Crystal; Symmetry; System; Method; Remark; Result; experiment
chalcopyrite ZnSiAs2; I-42d; -; HSEsol, of the electrons alone, at long wavelengths; -; "Δn 0.020; refraction index 3.211"; refractive index = 3.1 (experimental value quoted from a compilation)
HfZr3BN3; Pm-3m; -; DFT-r2SCAN; -; "ρ 8.40 g cm⁻³; energy above the lowest-energy combination of other phases 46 meV atom⁻¹; cohesive energy 7.15 eV/atom; density of states at the Fermi level 0.29 per eV per atom"; -
Ge2S3; Pnma; -; r²SCAN+rVV10; -; bulk elastic modulus 30 GPa; -
Mo2Ga5; P4/mbm; -; DFT-r2SCAN; -; "ρ 8.09 g cm⁻³; energy above the lowest-energy combination of other phases 57 meV atom⁻¹; cohesive energy 3.76 eV/atom; density of states at the Fermi level 0.47 per eV per atom"; -
Si2Te; Cmcm; -; HSE06+D3; -; net magnetic moment μ 0.00 μB per atom; -
Sc2Rh3Zn; P-3m1; -; r²SCAN, from the Fermi surface; -; average unscreened plasma frequency 4.63 eV; -
Sc2SiI2; R-3m; -; r²SCAN+D4; -; bulk elastic modulus 28 GPa; -
GdRuGa3; Pm-3m; (310) face; r²SCAN+rVV10; -; γ_surf 1.78 J m-2; -
Sc4TiN5; I4/mmm; -; r²SCAN+rVV10; -; "photon-energy span of the optically clear window above the lowest-lying plasmon mode 0.35 eV; width of the photon-energy range with indefinite permittivity 0.00 eV; C*_ab 8; L* 58; a* -6; color coordinate b* -5"; -
MnCoGa2; P4/mmm; -; DFT-r2SCAN; -; net magnetic moment μ 0.65 μB per atom; MnCoGa2 (Fm-3m): saturation moment per atom = 0.335 μB (5 K, magnetometry)
Fe2P-type Pd2Ge; -; (10-11) face; DFT-r2SCAN; -; γ_surf 1.37 J m-2; -
Ba3ZnO4; Pnma; -; r²SCAN+rVV10; -; "ρ 6.44 g cm⁻³; energy above the lowest-energy combination of other phases 80 meV atom⁻¹; cohesive energy 4.99 eV/atom"; -
rocksalt rubidium bromide; Fm-3m; (311) face; DFT-r2SCAN; -; γ_surf 0.23 J m-2; -
Al2GeTe; I-42d; -; Boltzmann equation in r²SCAN+rVV10; -; "max/min LTC anisotropy at 300 K (DFT-r2SCAN + BTE) 1.11; κ_lat along the lowest-conductivity axis (T = 300 K, BTE, r²SCAN) 21.68 W/m-K; average frequency-normalised phonon broadening at 300 K from r2SCAN including dispersion interactions 0.7 %; direction-averaged lattice contribution to the thermal conductivity at 300 K from Boltzmann transport theory at the r2SCAN level 23.31 W/m-K"; -
Cs2CuO2; I4/mmm; -; rev-vdW-DF2; the magnetic order is undecided; net magnetic moment μ 0.20 μB per atom; -
Cu2CdSiTeSe3; Cm; -; DFT-HSE06; -; volume per atom 24.1 Å³ per atom; -